{"compound": "half-Heusler MgPdSb", "method": "DFT-PBE", "volume per atom [A^3/atom]": 21}
{"compound": "I2OSr2", "space_group": "Ibam", "method": "AFQMC on cohesion (against r²SCAN)", "auxiliary-field quantum Monte Carlo correction to the cohesive energy [eV/atom]": 0.02}
{"compound": "BaCd2P2 (barium cadmium phosphide)", "space_group": "P-3m1", "method": "DFT-HSE06", "calculated band gap Eg [eV]": 1.5, "experiment": "band gap = 1.46 eV (powder, photoluminescence)"}
{"compound": "Li4NiFe3O8 (lithium nickel iron oxide)", "space_group": "C2", "method": "DFT-r2SCAN", "E_form [eV/atom]": -1.8}
{"compound": "AsISe", "space_group": "P3m1", "method": "diffusion Monte Carlo on cohesion (with LDA's fixed nodes)", "cohesive energy E_coh from diffusion quantum Monte Carlo [eV/atom]": 2.29}
{"compound": "K2OsSnH6 (potassium osmium tin hydride)", "space_group": "Fm-3m", "method": "DFT-r2SCAN", "E_form [eV/atom]": 0.0}
{"compound": "Y(OH)F2·H2O", "space_group": "Pbcm", "method": "r²SCAN+rVV10", "calculated density [g/cc]": 3.49, "energy relative to the most stable decomposition products [meV atom⁻¹]": 34, "cohesion energy [eV/atom]": 4.87}
{"compound": "B3C9Sc2", "space_group": "Pm", "method": "DFT-PBE", "calculated density [g/cc]": 2.97, "energy relative to the most stable decomposition products [meV atom⁻¹]": 77, "cohesion energy [eV/atom]": 7.22, "electronic DOS g(EF) [per eV per atom]": 0.16}
{"compound": "C2F5Si", "space_group": "P-1", "method": "r²SCAN+rVV10", "G [GPa]": 21, "E-modulus [GPa]": 51}
{"compound": "BLi2P2Rb", "space_group": "I4/mmm", "method": "LAK", "calculated density [g/cc]": 2.21}
{"compound": "beta-BiKSe2", "method": "r²SCAN+rVV10", "calculated density [g/cc]": 5.63, "energy relative to the most stable decomposition products [meV atom⁻¹]": -66, "cohesion energy [eV/atom]": 3.15}
{"compound": "BeF2O5P2", "space_group": "Pbcm", "method": "DFT-HSE06", "calculated band gap Eg [eV]": 7.7}
{"compound": "V4GeSiC2", "space_group": "P-6m2", "method": "DFT-r2SCAN", "E_form [eV/atom]": -0.6}
{"compound": "ordered Rb0.2Li0.8Br", "space_group": "P21", "method": "r²SCAN+rVV10", "calculated band gap Eg [eV]": 5.2}
{"compound": "Cs5Pr3Te7", "space_group": "P2/m", "method": "DFT-PBE", "E_form [eV/atom]": -1.2}
{"compound": "MnFeCo4Si2 (manganese iron cobalt silicide)", "space_group": "P4/mmm", "method": "DFT-PBE", "calculated density [g/cc]": 7.48, "energy relative to the most stable decomposition products [meV atom⁻¹]": -5, "cohesion energy [eV/atom]": 5.15, "electronic DOS g(EF) [per eV per atom]": 0.25}
{"compound": "As3PO2S3", "space_group": "P21/m", "method": "r²SCAN+D4", "E_form [eV/atom]": -0.5}
{"compound": "B2Cl9Li3", "space_group": "C2", "method": "r²SCAN+rVV10", "E_form [eV/atom]": -1.5}
{"compound": "CsBaNb2S6", "space_group": "P-3m1", "method": "DFT-HSE06", "calculated band gap Eg [eV]": 0.4}
{"compound": "F2Mn9O8", "space_group": "P2", "method": "r²SCAN+U", "volume per atom [A^3/atom]": 14}
{"compound": "B2MoO6", "space_group": "Pmn21", "method": "r²SCAN+U", "net magnetic moment μ [μB per atom]": 0.0}
{"compound": "CaMgNiH4 (calcium magnesium nickel hydride)", "space_group": "P213", "method": "GW (G₀W₀@r²SCAN)", "calculated band gap Eg [eV]": 2.8}
{"compound": "UNiGe (uranium nickel germanide)", "space_group": "Pnma", "method": "DFT-r2SCAN", "E_form [eV/atom]": -0.5}
{"compound": "AsBaHZn", "space_group": "P3m1", "method": "DFT-PBE", "calculated smallest valence-to-conduction band separation at the same k-point [eV]": 1.00}
{"compound": "Na4Sr2SnAs4 (sodium strontium tin arsenide)", "space_group": "P63cm", "method": "r²SCAN+rVV10", "net magnetic moment μ [μB per atom]": 0.0}
{"compound": "La2(CN2)3", "space_group": "C2/m", "method": "DFT-r2SCAN", "volume per atom [A^3/atom]": 15}
{"compound": "CsTlSe (cesium thallium selenide)", "space_group": "P63mc", "method": "DFT-PBE", "volume per atom [A^3/atom]": 43}
{"compound": "CsLiHgCl4", "space_group": "P2", "method": "HSEsol", "E_form [eV/atom]": -1.5}
{"compound": "GeHf2O6", "space_group": "C2/c", "method": "DFT-PBE", "calculated density [g/cc]": 8.65, "energy relative to the most stable decomposition products [meV atom⁻¹]": 56, "cohesion energy [eV/atom]": 6.71}
{"compound": "AgTcCl6 (silver technetium chloride)", "space_group": "P-1", "method": "r²SCAN+rVV10", "calculated density [g/cc]": 3.88, "cohesion energy [eV/atom]": 3.07, "electronic DOS g(EF) [per eV per atom]": 0.484}
{"compound": "NaZnP (sodium zinc phosphide)", "space_group": "P4/nmm", "method": "DFT-HSE06", "calculated band gap Eg [eV]": 1.7}
{"compound": "Li6NI3", "space_group": "I4/m", "method": "DFT-r2SCAN", "calculated band gap Eg [eV]": 3.1}